Simulation summary

1. La$_{2}$Ni$_{3}$MnGa$_{4}$ (P$\bar{4}$m2): AM05 magnetization M 0.27 Bohr magnetons per atom
2. RbCuMnTe$_{2}$ (I$\bar{4}$m2), uniaxial [001] strain of -2.4%: HSE12s calculated E$_{g}$ 2.03 eV
3. AgAlS$_{2}$ (R3m): LDA cell volume per atom 17.5 A^3/atom; vs expt.: AgAlS2 (P3m1): volume 18.14 Å³/atom (diffraction)
4. Ca$_{2}$PdAu$_{3}$In$_{2}$ (P3m1), at a pressure of 4 GPa: GGA-PBEsol cell volume per atom 20.3 A^3/atom